First-principles data

Pt2InF8 in C2/m
functional: PET-OMat-S (machine-learned potential)
V/N: 16 Å3/atom

triclinic Hg2SiSeS3 in P1, #1
functional: PBEsol
V/N: 23 Å3/atom

trigonal Ge3S2Se4 in P3m1, #156
functional: rVV10
V/N: 23 Å3/atom

monoclinic Cs2Al2As2S in C2/m, #12, under an applied pressure of 4 GPa
functional: PBEsol
V/N: 26 Å3/atom

hexagonal TiPtSi in P6_3mc, #186
functional: LAK
V/N: 16 Å3/atom

trigonal ordered HfS0.5SeTe0.5 in P3m1, #156
functional: HSE06+D3(BJ)
V/N: 24 Å3/atom

cubic MgZnSi in F-43m, #216
functional: HISS
V/N: 19 Å3/atom

tetragonal HfTiMoPd in P4mm, #99
functional: HSE06
V/N: 17 Å3/atom

orthorhombic BaPb2O3 in Immm, #71
functional: PBEsol
V/N: 18 Å3/atom

tetragonal Cs2CaH2F2 in I4/mmm, #139, under an applied pressure of 4 GPa
functional: optB88-vdW
V/N: 20 Å3/atom

monoclinic ordered Hf0.25Zr0.75Al in Cm, #8
functional: HSEsol
V/N: 19 Å3/atom

orthorhombic tridymite (SiO2) in C222_1, #20, under an applied pressure of 4.5 GPa
functional: LDA
V/N: 12 Å3/atom
experimental value: SiO2 (C2221) at ambient pressure: volume = 15.08 Å³/atom (diffraction)

cubic ordered Zr0.5Ti0.5Mn2 in F-43m, #216
functional: PET-OMat-S (machine-learned potential)
V/N: 14 Å3/atom

cubic LiRh2In in Fm-3m, #225
functional: r2SCAN
V/N: 15 Å3/atom

YRuAl in P-62m
functional: WC
V/N: 18 Å3/atom

hexagonal InGaO3 in P6_3/mmc, #194, under biaxial strain of +0.8% in the (11-20) plane
functional: optPBE-vdW
V/N: 12 Å3/atom
experimental value: unstrained InGaO3 (P63/mmc): volume = 11.42 Å³/atom (diffraction)

tetragonal CuScSe2 in I-42d, #122
functional: PET-OMat-S (machine-learned potential)
V/N: 25 Å3/atom

In3Ga5P2As6 in R3m, +1.6% biaxial strain in the (0001) plane
functional: PBEsol
V/N: 25 Å3/atom

tetragonal NbSiAs in P4/nmm, #129, under biaxial strain of -3% in the (110) plane
functional: HSE03
V/N: 15 Å3/atom
experimental value: unstrained NbSiAs (P4/nmm): volume = 16.04 Å³/atom (diffraction)

cubic RuRh2In in Fm-3m, #225
functional: LDA
V/N: 15 Å3/atom

rhombohedral HfSnS2 in R-3m, #166
functional: r2SCAN+SOC
V/N: 24 Å3/atom

Ba2ZnCd in P4/mmm
functional: mBEEF
V/N: 37 Å3/atom

monoclinic ordered Ge0.5Sn0.5O2 in P2/c, #13
functional: LDA
V/N: 10 Å3/atom

tetragonal BiPO4 in I4_1/a, #88
functional: PET-OMAD-S (machine-learned potential)
V/N: 12 Å3/atom
experimental value: BiPO4 (P21/m): volume = 13.44 Å³/atom (diffraction)

Ga7P2As5 in R3m
functional: r2SCAN+D3(BJ)-ATM
V/N: 22 Å3/atom

rhombohedral B7P3As2Sb2 in R3m, #160
functional: r2SCAN
V/N: 14 Å3/atom

tetragonal Pb2In2O5 in P4/mmm, #123
functional: LDA
V/N: 15 Å3/atom

Pt2PdSi in Fmmm
functional: r2SCAN+SOC
V/N: 14 Å3/atom

SrScIn in P4/nmm
functional: HSEsol
V/N: 31 Å3/atom

SrCaS4 in P2/c
functional: MACE-MPA-0 (machine-learned potential)
V/N: 25 Å3/atom

TaW2Ga in P4/mmm
functional: WC
V/N: 16 Å3/atom

tetragonal MoPb2 in I4/mcm, #140
functional: LDA
V/N: 21 Å3/atom